C7H2NBr2Cl (P21/m): calculated and measured properties

### Volume
| source | value | notes |
|---|---|---|
| r²SCAN+rVV10 | 15.43 Å³/atom | calculated |
| lab | 16.08 Å³/atom | 173 K, diffraction |